According to N12, the barium indium phosphide BaInP (#156) has a formation energy from the elements of -0.51 eV/atom.

At the SG4 level, intermetallic BaNiCu (#187) shows a directionally averaged resistivity–mean free path product of 16.77 10⁻¹⁶ Ω m², a basal-plane resistivity scaling figure of merit (ρ0λ) of 13.27 10⁻¹⁶ Ω m², a (ρλ)_c of 35.49 10⁻¹⁶ Ω m², a νH of 0.303, a vL (polycrystal) of 3.627 km s⁻¹ and a polycrystalline transverse sound velocity of 1.927 km s⁻¹.

According to GFN1-xTB (tight binding), Ga5PAs3Sb (R3m) has an average volume per atom of 24.7 Å³/atom.

According to SG4, Tl2FBr (#166) has a formation energy from the elements of -1.17 eV/atom.

According to r2SCAN, intermetallic RuAuSn4 (#123) has an average volume per atom of 22.8 Å³/atom.

At the HSE06 level, BaO2 (Cmcm) (remark: doubtful: it relaxed to a cell whose proportions differ from the given one's by over 8%) shows an average volume per atom of 20.8 Å³/atom. Experiment gives BaO2 (I4/mmm) a volume of 16.33 Å³/atom (diffraction).

According to r²SCAN+rVV10, the aluminum tin telluride AlSnTe3 (#162) (remark: doubtful) has a me* of 0.11 mₑ.

According to SevenNet-0 (machine-learned potential), intermetallic MgZrAuAg (#216) has a vL (polycrystal) of 3.779 km s⁻¹, a polycrystalline transverse sound velocity of 1.448 km s⁻¹ and a Debye temperature derived from elastic moduli of 182.8 K.

At the LAK level, intermetallic LaCuAl (#44) shows a density of states within about 0.4 eV of the Fermi energy of 0.592 states/eV per atom.

At the HSE06 level, intermetallic VMo (#221) shows a computed bandgap energy of 0.00 eV.

According to SOGGA11, the strontium calcium oxide SrCa2O3 (#164) has a compression modulus of 79 GPa.

At the PBEsol level, the strontium ruthenium rhodium silicide Sr2RuRhSi2 (#115) shows a density of states within about 0.2 eV of the Fermi energy of 0.572 states/eV per atom, a VRH shear modulus G of 32.05 GPa, a Young's modulus (Voigt–Reuss–Hill average) of 74.63 GPa, an elastic constant C11 of 163.4 GPa, an elastic constant C12 of 53.05 GPa and an elastic constant C13 of 22.00 GPa.